Simulation summary

* Al22CuFe11 [P4mm]: r2SCAN cell volume per atom 13 Å^3/atom
* CaMgO2 (calcium magnesium oxide) [Cmc21]: r2SCAN cell volume per atom 13 Å^3/atom
* InWN3 [Cmme]: r2SCANh cell volume per atom 19 Å^3/atom
* BiSI (bismuth sulfoiodide) [P3m1]: r2SCAN+rVV10 cell volume per atom 33 Å^3/atom; vs lab value: BiSI (Pnma): volume = 29.62 Å³/atom (diffraction)